Calculated properties

At the DFT (PBE) level, orthorhombic ordered Sn0.3Ge0.3Si0.4 in Imm2, no. 44 (+2.4% biaxial strain parallel to (100)) shows a cell parameter a of 4.114 Å, a cell length b of 4.275 Å, a c lattice constant of 30.30 Å, a theoretical density of 4.277 g/cm3, a mean NN distance of 2.538 Å and a shortest center-to-vertex distance in the Sn coordination polyhedron of 2.619 Å.

At the DFT (PBEsol) level, trigonal VMnAlC in P3m1, no. 156 (ordered, space group P3m1, 33% unlike pairs) shows a D(E) averaged from about 0.4 eV below to about 0.4 eV above EF of 0.743 states/eV per atom, a spin polarisation in the vicinity of the Fermi level of 9.12 % and a largest on-site spin moment of 1.487 Bohr magnetons.

According to DFT (PBEsol), tetragonal Sr2TiRuO6 in I4/m, no. 87 (+0.8% biaxial strain parallel to (001)) has an elastic strain energy of 1.614 meV per atom.

According to DFT (PBEsol), ScAl3N4 in P3m1 (at 16 GPa) has a cell parameter a of 3.126 Å, a c lattice constant of 9.949 Å, a theoretical density of 3.588 g/cm3, a mean NN distance of 1.872 Å, a shortest center-to-vertex distance in the Al coordination polyhedron of 1.844 Å and a maximum distance from Al to its first-shell neighbors of 1.880 Å.

According to revPBE, orthorhombic Ag3Cl2Br in Immm, no. 71 has an average electron effective mass of 0.26 m0.

At the vdW-DF-C09 level, monoclinic LiCo3O6 in C2/m, no. 12 (-2% biaxial strain parallel to (001)) shows a magnetic moment per atom of 0.20 μB per atom.

According to PET-OMAD-S (machine-learned potential), trigonal GaVC2 in P3m1, no. 156 (-1% biaxial strain parallel to (0001)) has an average volume per atom of 11.8 Å^3/atom.

According to MACE-MPA-0 (machine-learned potential), monoclinic WGeTi in C2/m, no. 12 (remark: doubtful) has a shear modulus (VRH average) of 46.86 GPa, a VRH-averaged elastic modulus E of 129.4 GPa, a ν (Hill average) of 0.381, a polycrystalline longitudinal elastic wave velocity vl of 4.831 km/s, a transverse elastic wave velocity in the polycrystal of 2.121 km/s and a Debye temperature from elastic constants of 281.9 K.

According to vdW-DF2, monoclinic Ge2BiSb3Se8 in Cm, no. 8 has an average volume per atom of 31.7 Å^3/atom.

According to DFT (PBEsol), orthorhombic ordered Hf0.75Zr0.25O2 in Pmm2, no. 25 (-0.8% biaxial strain parallel to (100)) has an elastic strain energy of 1.546 meV per atom and a mean in-plane stress σ∥ (positive = tensile) of -2.648 GPa.

At the DFT (PBE) level, cubic MgAuAl in F-43m, no. 216 (constrained to the LuAuAl lattice) (remark: without LO-TO splitting) shows a highest Γ-point phonon frequency of 195 1/cm.

According to MACE-MPA-0 (machine-learned potential), In3Ga2AlP6 in Cm (remark: without LO-TO splitting) has a highest Γ-point phonon frequency of 402 1/cm.

At the PET-OMat-S (machine-learned potential) level, tetragonal V2Se8I in I422, no. 97 shows a shear modulus (VRH average) of 5.59 GPa, a VRH-averaged elastic modulus E of 14.65 GPa, an elastic modulus C11 of 16.58 GPa, an elastic modulus C12 of 8.86 GPa, an elastic modulus C13 of 4.23 GPa and an elastic modulus C33 of 60.03 GPa.

According to MACE-MPA-0 (machine-learned potential), YScFe2O6 in P-3m1 has a shear modulus (VRH average) of 61.33 GPa, a VRH-averaged elastic modulus E of 161.6 GPa, an elastic modulus C11 of 222.2 GPa, an elastic modulus C12 of 120.1 GPa, an elastic modulus C13 of 115.2 GPa and an elastic modulus C33 of 186.5 GPa.

At the PBE+U level, orthorhombic ordered Na0.5Li0.5NiO2 in Imma, no. 74 shows a magnetic moment per atom of 0.25 μB per atom.

According to DFT (PBEsol), tetragonal NbAg in P4/nmm, no. 129 (+0.5% biaxial strain parallel to (001)) has an average volume per atom of 17.4 Å^3/atom.

At the r²SCAN+D3(BJ)-ATM+SOC level, ScB5N6 in P3m1 shows a formation energy of -0.83 eV per atom.

At the DFT (PBE) level, In2Ga3P4As in Imm2 (+0.8% biaxial strain in the (010) plane) shows a computed bandgap energy of 0.51 eV.

According to DFT (LDA), monoclinic WSe3 (tungsten triselenide) in P2_1/c, no. 14 has a computed bandgap energy of 0.33 eV.

At the DFT (LDA) level, tetragonal ordered MgSn0.5Si0.5N2 in I-4, no. 82 (+1.5% axial strain along [100] at fixed cross-section) shows a mean NN distance of 1.880 Å, a shortest center-to-vertex distance in the Mg coordination polyhedron of 2.067 Å and a maximum distance from Mg to its first-shell neighbors of 2.112 Å.

At the DFT (LDA) level, tetragonal ordered Zn0.5Cd0.5Se in P4mm, no. 99 (constrained to the SnCdSe2 lattice) shows a computed bandgap energy of 0.00 eV. Experiment gives unstrained Zn0.5Cd0.5Se (alloy, F-43m) a band gap of 2.1 eV (experimental value quoted from Adachi's 2009 compilation).

According to DFT (PBE), tetragonal ordered NiSi0.25Ge0.75 in I4mm, no. 107 has a D(E) averaged from about 0.2 eV below to about 0.2 eV above EF of 0.324 states/eV per atom.

At the DFT (LDA) level, CoPt2Si6 in Immm shows an average volume per atom of 14.5 Å^3/atom.

According to DFT (PBE), TiGe2O6 in C2 (+2.25% biaxial strain in the (001) plane) has a computed bandgap energy of 3.73 eV.